First-principles data

Calculations on ordered Ta0.5Nb0.5VO3 (R3) with r2SCAN+U yield a cell volume per atom of 11.3 Å³/atom.
Calculations on Rh2PdGa3 (P4/mmm) with r2SCAN meta-GGA yield a cell volume per atom of 13.9 Å³/atom.
With r2SCAN meta-GGA, we obtain for Ba3Sn (P6_3/m) a cell volume per atom of 46.0 Å³/atom.
Calculations on AgCoAsO4 (I-4) with r2SCAN+U yield a cell volume per atom of 15.3 Å³/atom.
With r2SCAN meta-GGA, we obtain for YCrMnSi2 (I-4m2) a cell volume per atom of 16.9 Å³/atom.
With r2SCAN+U+rVV10, we obtain for MoOF (P3m1) a cell volume per atom of 12.7 Å³/atom.
With r2SCAN+rVV10, we obtain for C26H22N6 (P-1) a cell volume per atom of 8.9 Å³/atom.
As measured, Nb3Co4B7 (Cmcm) has a volume of 9.40 Å³/atom (diffraction). Calculations on Nb3Co4B7 (Cmcm) with r2SCAN meta-GGA yield a cell volume per atom of 9.2 Å³/atom.
With r2SCAN meta-GGA, we obtain for EuAu5In (I-4m2) a cell volume per atom of 20.4 Å³/atom.
Calculations on Ca6Ag2P (P2_1/c) with r2SCAN meta-GGA yield a cell volume per atom of 32.4 Å³/atom.
With r2SCAN+rVV10, we obtain for SrCmI4 (C2/c) a cell volume per atom of 37.2 Å³/atom.
With r2SCAN meta-GGA, we obtain for TbMoO4F (P2_1/c) a cell volume per atom of 14.1 Å³/atom.
Calculations on Y5Ir2Te2 (Cmce) with r2SCAN+rVV10 yield a cell volume per atom of 25.8 Å³/atom.
With r2SCAN+rVV10, we obtain for Tl2UZr2Se6 (C2/m) a cell volume per atom of 28.5 Å³/atom.
Calculations on ZnTiMo(PO4)3 (R3c) with r2SCAN+U yield a cell volume per atom of 12.5 Å³/atom.
With r2SCAN+rVV10, we obtain for Ba4AsSeBr2 (P2/m) a cell volume per atom of 36.5 Å³/atom.